DFT results

At the TPSSh level, Ca4BiS2I [I4/mmm] shows a computed Eg^dir of 1.734 eV.

According to HSE, Ba4SnSiO8 [Pm] (remark: doubtful: the cell and its end members may not have kept one structure) has an excess enthalpy over a mechanical mixture of P21/m Ba2SiO4 and P21/m Ba2SnO4 of 29.49 meV per atom.

According to HSE, hexagonal lithium fluoride [P63/mmc, #194] has an atomic volume of 9 Å^3/atom. Experiment gives LiF (Fm-3m) a volume of 8.17 Å³/atom (diffraction).

According to PET-MAD-S 1.6 (machine-learned potential), rhombohedral In3B2AsSb4 [R3m, #160] has an E_form of 0.2 eV/atom.

According to BLYP, wurtzite-stannite Cu2CdSiSe4 (+6.75% shear, axes [100] and [001]) has a computed Eg^dir of 0.385 eV.

At the r²SCAN+D3(BJ) level, trigonal Ti2ZrS4Se2 [P3m1, #156] ((0001) biaxial strain, ε = -1%) shows an out-of-plane strain normal to (0001) of 0.483 %.

At the HSE level, ZnGeN2 [R-3m] (remark: without LO-TO splitting) shows a highest-frequency Γ mode without LO–TO splitting of 682 cm⁻¹. When ZnGeN2 (Pna21) is measured, the highest zone-centre phonon is 785.9 cm⁻¹ (single crystal, polarized micro-Raman).

According to MACE-MPA-0 (machine-learned potential), FeRhCoSi [F-43m] (remark: without LO-TO splitting) has a highest-frequency Γ mode without LO–TO splitting of 276 cm⁻¹.